Simulation summary

GaAl2Te3 (No. 12)
functional: r2SCAN+D3(BJ)
hole conductivity effective mass (directional harmonic mean): 0.488 m0

ordered Mg0.125Cd0.875Se0.375Te0.625 (No. 8), arsenic dopant on a selenium site (site 1 of 2), 1 out of 6
functional: DFT-r2SCAN
lattice parameter along the a axis: 14.83 Å
b lattice parameter: 8.920 Å
lattice parameter c: 7.823 Å
mean dopant-site bond length (CN = 4): 2.602 Å
change in average atomic volume: -0.285 %

LaAlGe2 (P-3m1)
functional: PBEsol+SOC
remark: doubtful: it includes the strain energy of another functional's geometry
enthalpy of formation: -0.58 eV/atom

Y6Zn5Sn (No. 12), indium dopant on a zinc site (site 2 of 3), 1 out of 10
functional: WC
remark: doubtful: it includes the strain energy of another functional's geometry
ΔE_sub: -0.64 eV

La3Al4Ge2(0 1 0) (No. 12), 8.6 Å slab
functional: rev-vdW-DF2
calculated band gap Eg: 0.00 eV

TiSnSe4 (P2/c), Te substituting for Se (next to 2 Sn and 1 Ti), 6.25% Te
functional: HSE06+D3(BJ)
calculated largest spacing between adjacent energy levels near the Fermi level: 0.246 eV
calculated E_LUMO − E_HOMO: 0.246 eV

Li2HgSiSe4(1 0 0) (No. 121), 11.4 Å slab
functional: HSE12
E_vac − E_VBM: 5.85 eV

Ta2Nb3VC3 (No. 156), neutral vacant vanadium site, 36 atoms per supercell
functional: PBEsol+DMFT
largest screened d-shell local moment in the paramagnetic phase: 0.139 μ_B
max. instantaneous d moment: 1.772 μ_B

CsH6AsC2Se2 (No. 15), neutral vacant arsenic site, pure-element reservoirs, 48-atom supercell
functional: MS1
remark: doubtful: it includes the strain energy of another functional's geometry
defect formation enthalpy ΔHf: 1.67 eV

GeSi6 (I41/amd)
functional: DFT-HSE06
calculated largest spacing between adjacent energy levels near the Fermi level: 1.077 eV
calculated E_LUMO − E_HOMO: 1.077 eV

PbSn2S3(11-20) (No. 164), 8.2 Å slab
functional: DFT-HSE06
calculated band gap Eg: 1.44 eV

Pb4Se3Te (P21/m), (100) surface, 10.1 Å film
functional: SCAN
remark: doubtful: it includes the strain energy of another functional's geometry
E_surf: 0.34 J/m2

LaAg2Al2 (No. 69)
functional: DFT-r2SCAN
density of electronic states g(E) within roughly 0.4 eV on either side of the Fermi level: 0.533 states/eV per atom

TiAl2 (C2/m)
functional: DFT-PBEsol
remark: doubtful: it relaxed to a cell whose proportions differ from the given one's by over 8%
density of electronic states g(E) within roughly 0.4 eV on either side of the Fermi level: 0.482 states/eV per atom

Ti (titanium) (No. 12), scandium at a substitutional site (site 1 of 2), 1 out of 36
functional: r2SCAN+SOC
density of electronic states g(E) within roughly 0.4 eV on either side of the Fermi level: 1.272 states/eV per atom

CsPrCdTe3 (Cmcm)
functional: DFT-PBEsol
lattice parameter along the a axis: 4.557 Å
b lattice parameter: 16.73 Å
lattice parameter c: 11.84 Å
D_calc: 5.659 g/cm^3
mean distance to the closest neighbouring atom: 3.030 Å
mean nearest-neighbour distance of Te: 2.812 Å
lab value: a = 4.594, b = 16.77, c = 12.023 Å (293 K, diffraction, on the paper's own axes), density = 5.515 g/cm³ (orthorhombic, calculated from X-ray cell)

PtPd2Cu(0 1 0) (No. 63), 7.7 Å slab
functional: r2SCAN+rVV10
calculated band gap Eg: 0.00 eV

K2Pb2Ge2O7 (No. 147), neutral vacant oxygen site (2-fold site), 26 atoms per supercell
functional: DFT-PBEsol
calculated largest spacing between adjacent energy levels near the Fermi level: 2.822 eV
calculated E_LUMO − E_HOMO: 2.822 eV

Pb2SnSTe2 (No. 156), selenium dopant on a tellurium site (next to 6 Pb), 1 out of 8
functional: DFT-r2SCAN
lattice parameter along the a axis: 4.437 Å
mean dopant-site bond length (CN = 6): 3.145 Å

ordered Cd0.8Hg0.2Se0.4Te0.6(0 1 0) (No. 160), 9.0 Å slab
functional: DFT-PBEsol
E_vac − E_VBM: 5.33 eV

Mg2ScCu (No. 12), cadmium dopant on a magnesium site (12-fold site), 1 out of 16
functional: DFT (LDA)
density of electronic states g(E) within roughly 0.4 eV on either side of the Fermi level: 0.689 states/eV per atom

YNbAsO (No. 129), neutral vacant arsenic site, 32 atoms per supercell
functional: DFT-r2SCAN
density of electronic states g(E) within roughly 0.4 eV on either side of the Fermi level: 0.375 states/eV per atom

Ti4AlSiC2 (No. 187), neutral interstitial carbon, pure-element reservoirs, 32-atom supercell
functional: PET-OMAD-S (machine-learned potential)
defect formation enthalpy ΔHf: 0.86 eV

InGa2As2Sb (I-4m2), (100) surface, 8.4 Å film
functional: HSE12
E_vac − E_VBM: 5.18 eV